Computed values

Task: estimate the B3LYP result for Cu2ZnSnS4 in I-4.
Answer: formation energy -0.61 eV/atom
Measurements on Cu2ZnSnS4 (I-4) find a formation enthalpy of -468 kJ/mol (at 298 K, by reaction calorimetry from simple sulphides).

Task: estimate the HSE06 result for SnGa4Se7 in Pc, monoclinic (r2SCAN+rVV10 optimized structure).
Answer: calculated band gap 2.58 eV
Experiment gives it a band gap of 2.55 eV.

Q: What does PBE0 give for CaF2 in Fm-3m (remark: without LO-TO splitting)?
A: The highest zone-center phonon frequency is 318 cm-1.
In experiments on it, the highest zone-centre phonon is 320 cm⁻¹ (fluorite, Raman spectroscopy).

Q: What does vdW-DF2 give for Ta5Ge3 in I4/mcm, tetragonal?
A: The volume is 17.8 Å³/atom.

Q: What does PBE give for GaY in Cmcm, orthorhombic?
A: The lattice constant a is 4.342 Å, the lattice constant b is 10.915 Å and the lattice constant c is 4.071 Å.
Experimentally, it has a = 4.302, b = 10.86, c = 4.073 Å (on the paper's own axes).

Task: estimate the G0W0 from HSE06 result for vacancy-ordered double perovskite Cs2TeBr6 (r2SCAN+rVV10 optimized structure).
Answer: calculated least direct gap 3.84 eV

Task: estimate the vdW-DF3-opt2 result for galena (PbS) in Fm-3m, cubic.
Answer: lattice constant a 5.954 Å
Measurements on PbS (Fm-3m) find a = 5.94 Å (295 K, synchrotron X-ray powder diffraction).

Q: What does vdW-DF3-opt2 give for Sn2Na3ClF6 in R-3c, rhombohedral?
A: The lattice constant a is 5.720 Å and the lattice constant c is 43.128 Å.
In experiments on Sn2Na3ClF6 (R-3c), a = 5.741, c = 43.503 Å (296 K, X-ray diffraction).